Simulation summary

At the DFT (PBE) level, Pt₃Mg₃Sn₂ (No. 25) shows an atomic volume of 18.2 Å3/atom.

At the PET-OMAD-S (machine-learned potential) level, monoclinic LiYO2 (P21/c) shows an atomic volume of 12.7 Å3/atom. Experimentally, LiYO2 (P21/c) has a volume of 12.87 Å³/atom (diffraction).

According to rev-vdW-DF2, ZrSnS₃Se (No. 156) has an atomic volume of 23.3 Å3/atom.

At the DFT (PBE) level, Mn (No. 229) shows an atomic volume of 10.8 Å3/atom. In the lab, Mn (I-43m) shows a volume of 12.21 Å³/atom (298 K, diffraction).